DFT results

Q: What does GGA-PBE give for Pb2Sn2SeSTe2 [Pm] ((001)-plane biaxial strain: +1%)?
A: The a-axis lattice constant is 7.746 Å, the unit-cell parameter b is 4.469 Å, the unit-cell parameter c is 7.679 Å, the mass density is 6.759 g/cm³, the nearest-neighbor distance averaged over all atoms is 3.029 Å and the shortest Pb nearest-neighbour distance is 2.897 Å.

Q: What does GGA-PBEsol give for Ga5Al3As2Sb6 [Pm] (+0.8% uniaxial strain along [010])?
A: The a-axis lattice constant is 7.321 Å, the unit-cell parameter b is 4.287 Å, the unit-cell parameter c is 13.96 Å, the mass density is 4.964 g/cm³, the nearest-neighbor distance averaged over all atoms is 2.569 Å and the shortest As nearest-neighbour distance is 2.480 Å.

Task: estimate the r²SCAN result for Cd2SeTe [R-3m].
Answer: a-axis lattice constant 4.153 Å, unit-cell parameter c 20.54 Å, mass density 7.004 g/cm³, nearest-neighbor distance averaged over all atoms 2.915 Å, shortest Se nearest-neighbour distance 2.882 Å and first-shell Se bond distance (max.) 2.882 Å

In the lab, unstrained ErSb (Fm-3m) shows a = 6.11 Å (powder).
Q: What does GGA-PBE give for rock-salt ErSb [Fm-3m] (+1% biaxial strain in the (111) plane)?
A: The a-axis lattice constant is 6.257 Å, the mass density is 7.840 g/cm³, the nearest-neighbor distance averaged over all atoms is 3.128 Å, the shortest Sb nearest-neighbour distance is 3.128 Å, the first-shell Sb bond distance (max.) is 3.128 Å and the out-of-plane strain ε⊥ for the (111) orientation is -1.421 %.

Experimentally, CaSi (Cmcm) has a = 4.59, b = 10.795, c = 3.91 Å (diffraction, on the paper's own axes) and a density of 2.39 g/cm³ (orthorhombic, 298 K).
Q: What does GGA-PBE give for CrB-type CaSi [Cmcm]?
A: The a-axis lattice constant is 4.538 Å, the unit-cell parameter b is 10.76 Å, the unit-cell parameter c is 3.899 Å, the mass density is 2.377 g/cm³ and the nearest-neighbor distance averaged over all atoms is 2.768 Å.

Q: What does GGA-PBE give for orthorhombic Ni2Ge ((100)-plane biaxial strain: +1%)?
A: The a-axis lattice constant is 5.082 Å, the unit-cell parameter b is 3.875 Å, the unit-cell parameter c is 7.360 Å, the mass density is 8.708 g/cm³, the nearest-neighbor distance averaged over all atoms is 2.406 Å and the shortest Ni nearest-neighbour distance is 2.393 Å.

Q: What does GGA-PBE give for HfZrTi2O8 [Cmm2]?
A: The a-axis lattice constant is 6.738 Å, the unit-cell parameter b is 6.748 Å, the unit-cell parameter c is 6.228 Å, the mass density is 5.786 g/cm³ and the nearest-neighbor distance averaged over all atoms is 1.988 Å.

Q: What does GGA-PBEsol give for HfTiC2O8 [I-4m2] (P = 1.5 GPa)?
A: The a-axis lattice constant is 6.275 Å, the unit-cell parameter c is 5.324 Å, the mass density is 5.995 g/cm³, the nearest-neighbor distance averaged over all atoms is 1.508 Å and the mean Ti-site bond distance (CN = 8) is 2.073 Å.

Q: What does GGA-PBE give for Co2ZnO3 [C2/m] (ferromagnetic)?
A: The a-axis lattice constant is 12.86 Å, the unit-cell parameter b is 3.036 Å, the unit-cell parameter c is 3.072 Å, the mass density is 6.517 g/cm³, the nearest-neighbor distance averaged over all atoms is 2.056 Å and the lattice parameter β (conventional cell) is 100.6 degrees.

Q: What does r²SCAN give for TaVO5 [P2_1/m] (P = 1.5 GPa)?
A: The a-axis lattice constant is 3.896 Å, the unit-cell parameter b is 3.713 Å, the unit-cell parameter c is 12.38 Å, the mass density is 5.784 g/cm³, the nearest-neighbor distance averaged over all atoms is 1.797 Å and the shortest V nearest-neighbour distance is 1.600 Å.

Task: estimate the r²SCAN result for Ge3Si [P6_3mc].
Answer: a-axis lattice constant 3.956 Å, unit-cell parameter c 13.01 Å, mass density 4.634 g/cm³ and nearest-neighbor distance averaged over all atoms 2.421 Å

Q: What does GGA-PBEsol give for Hf3Ti2N5 [R-3m]?
A: The a-axis lattice constant is 3.107 Å, the unit-cell parameter c is 37.86 Å, the mass density is 11.04 g/cm³, the nearest-neighbor distance averaged over all atoms is 2.184 Å, the shortest N nearest-neighbour distance is 2.132 Å and the first-shell N bond distance (max.) is 2.234 Å.

Task: estimate the rev-vdW-DF2 result for Tl4Ga4SSe7 [Pm] ((001)-plane biaxial strain: +3%).
Answer: a-axis lattice constant 7.058 Å, unit-cell parameter b 4.049 Å, unit-cell parameter c 15.91 Å, mass density 6.141 g/cm³, nearest-neighbor distance averaged over all atoms 2.561 Å and shortest S nearest-neighbour distance 2.635 Å

Task: estimate the GGA-PBE result for ErFe2Si3 [I4/mmm].
Answer: a-axis lattice constant 3.918 Å and unit-cell parameter c 23.67 Å

Q: What does GGA-PBE give for NaMn2InTe4 [I-42m] (uniaxial strain ∥ [110]: +4.5%)?
A: The a-axis lattice constant is 6.766 Å, the unit-cell parameter c is 12.23 Å, the mass density is 4.501 g/cm³, the nearest-neighbor distance averaged over all atoms is 2.790 Å, the shortest Na nearest-neighbour distance is 3.060 Å and the first-shell Na bond distance (max.) is 3.063 Å.

Task: estimate the GGA-PBEsol result for Cs4RhAuC4 [P-3m1].
Answer: a-axis lattice constant 5.617 Å, unit-cell parameter c 10.44 Å, mass density 5.119 g/cm³ and nearest-neighbor distance averaged over all atoms 2.222 Å